{"compound": "Ag2CrO4", "space_group": "Pnma", "method": "derived from a search for surface states (r²SCAN)", "remark": "may differ on a face or cut of like energy", "fraction of the bulk semilocal band gap retained at the surface [%]": 80}
{"compound": "Ga2GeTe", "space_group": "I-42d", "method": "the study of doping limits (r²SCAN, against HSE06's band edges)", "p-type Fermi-level pinning energy above the valence-band maximum [eV]": -0.15, "upper limit of the Fermi level under n-type doping, measured down from the CBM [eV]": 0.28}
{"compound": "CuSbF6", "space_group": "Fm-3m", "method": "DFT-r2SCAN", "magnetic moment [μB per atom]": 0.00}
{"compound": "Sc6Se5", "space_group": "C2/m", "method": "r²SCAN+rVV10", "ρ [g/cm³]": 4.77, "energy relative to the most stable decomposition products [meV/atom]": 59, "cohesive energy per atom [eV atom⁻¹]": 5.16, "density of states at the Fermi level [per eV per atom]": 0.57}
{"compound": "β-NbON", "method": "r²SCAN+rVV10", "theoretical band gap Eg [eV]": 1.96, "experiment": "NbON (P21/c): band gap 2.1 eV (film)"}
{"compound": "KHf2Te6", "space_group": "Amm2", "method": "r²SCAN+rVV10", "magnetic moment [μB per atom]": 0.00}
{"compound": "Ca23MgHf4O32", "space_group": "Cmmm", "method": "r²SCAN0", "magnetic moment [μB per atom]": 0.00}
{"compound": "SnSb4Se7(10-13) surface", "space_group": "P-3m1", "method": "r²SCAN+rVV10", "remark": "perhaps lowered by a distortion", "specific surface energy [J m-2]": 0.30}
{"compound": "Na2LiNi3O6", "space_group": "P-1", "system": "neutral nickel vacancy, Ni-rich regime", "method": "r²SCAN+U", "defect formation enthalpy ΔHf [eV]": 4.55}
{"compound": "Ir2In3", "space_group": "P-3m1", "method": "DFT-r2SCAN", "ρ [g/cm³]": 12.46, "energy relative to the most stable decomposition products [meV/atom]": 24, "cohesive energy per atom [eV atom⁻¹]": 4.52, "density of states at the Fermi level [per eV per atom]": 0.61}
{"compound": "MnVTe3(10-2) surface", "space_group": "P21/m", "method": "r²SCAN+rVV10", "electron work function [eV]": 5.19}
{"compound": "CuHg2AlTe4", "space_group": "Pmn21", "method": "r²SCAN+rVV10", "V/N [A^3/atom]": 30.6}
{"compound": "Bi2MgO6", "space_group": "P42/mnm", "method": "r²SCAN+rVV10", "flatness of the equilibrium crystal shape": 1, "largest {hkl} Wulff area fraction [%]": 55, "area-weighted mean surface energy from the Wulff construction [J m-2]": 1.24, "formation energy of a 5 nm nanoparticle [eV atom⁻¹]": -1.331, "Wulff shape sphericity Ψ": 0.95}
{"compound": "HfNbNi6", "space_group": "Pmm2", "method": "DFT-r2SCAN", "theoretical band gap Eg [eV]": 0.00}
{"compound": "Sc2Au", "space_group": "Pnma", "method": "DFT-PBEsol", "magnetic moment [μB per atom]": 0.00}
{"compound": "Hg3Te2S", "space_group": "Imm2", "method": "r²SCAN+rVV10", "ρ [g/cm³]": 7.83, "energy relative to the most stable decomposition products [meV/atom]": 29, "cohesive energy per atom [eV atom⁻¹]": 1.88, "density of states at the Fermi level [per eV per atom]": 0.01}
{"compound": "ordered Sn0.25Ge0.75", "space_group": "P-4m2", "method": "r²SCAN+rVV10", "magnetic moment [μB per atom]": 0.00}
{"compound": "Zr5Se8", "space_group": "C2/m", "method": "DFT-r2SCAN", "area-weighted mean surface energy from the Wulff construction [J m-2]": 0.422, "largest {hkl} Wulff area fraction [%]": 66, "flatness of the equilibrium crystal shape": 1.07, "elongation of the equilibrium crystal shape": 1.26, "Wulff shape sphericity Ψ": 0.83, "formation energy of a 5 nm nanoparticle [eV atom⁻¹]": -1.485}
{"compound": "Mn3Co4Si", "space_group": "I4/mmm", "method": "DFT-r2SCAN", "shear modulus μ [GPa]": 127, "modulus of elasticity in tension [GPa]": 319}
{"compound": "D023 HfAl3", "space_group": "I4/mmm", "system": "(112) surface", "method": "DFT-r2SCAN", "electron work function [eV]": 4.24}
{"compound": "AgCuZrTe3", "space_group": "C2/m", "method": "DFT-r2SCAN", "formation enthalpy [eV atom⁻¹]": -0.58}
{"compound": "Li3NbO4", "space_group": "I-43m", "method": "DFT-HSE06", "theoretical lowest direct bandgap [eV]": 5.65, "theoretical E_gap with SO coupling [eV]": 5.64, "ρ [g/cm³]": 4.00, "energy relative to the most stable decomposition products [meV/atom]": -31}
{"compound": "Ni4Cu4Zn", "space_group": "I4/mmm", "method": "DFT-r2SCAN", "ρ [g/cm³]": 9.25, "cohesive energy per atom [eV atom⁻¹]": 3.96, "density of states at the Fermi level [per eV per atom]": 0.622}
{"compound": "Zn8(TeO)(O2)7", "space_group": "R3", "method": "r²SCANh", "formation enthalpy [eV atom⁻¹]": -0.73}
{"compound": "Ca2Pt4Al3", "space_group": "Cmce", "system": "neutral calcium vacancy", "method": "DFT-r2SCAN", "vacancy-induced change in total magnetic moment [Bohr magnetons]": 0.00}
{"compound": "Ti2Ir6B", "space_group": "Fm-3m", "system": "neutral titanium vacancy, Ti-rich regime", "method": "DFT-r2SCAN", "defect formation enthalpy ΔHf [eV]": 4.09}
{"compound": "LuCoIn4Sn", "space_group": "P4/mmm", "method": "r²SCAN+rVV10", "ρ [g/cm³]": 8.92, "energy relative to the most stable decomposition products [meV/atom]": 34, "cohesive energy per atom [eV atom⁻¹]": 3.60, "density of states at the Fermi level [per eV per atom]": 0.49}
{"compound": "Sc2Ge3O9", "space_group": "P63/mcm", "method": "DFT-r2SCAN", "shear modulus μ [GPa]": 36, "modulus of elasticity in tension [GPa]": 100}
{"compound": "monoclinic Rb2MoO4", "method": "DFT-HSE06", "theoretical lowest direct bandgap [eV]": 6.10}
{"compound": "Mn4Sb3Te(10-10) surface", "space_group": "P-6m2", "method": "RPBE", "remark": "on the Sb side of (10−10), next to Mn and Sb", "RPBE dissociative adsorption energy of N2 (adjacent fragments) [eV]": 3.40}
{"compound": "Y6SbO12", "space_group": "R-3", "method": "DFT-r2SCAN", "theoretical band gap Eg [eV]": 0.00}
{"compound": "SiSe", "space_group": "P21/c", "method": "DFT-r2SCAN", "magnetic moment [μB per atom]": 0.00}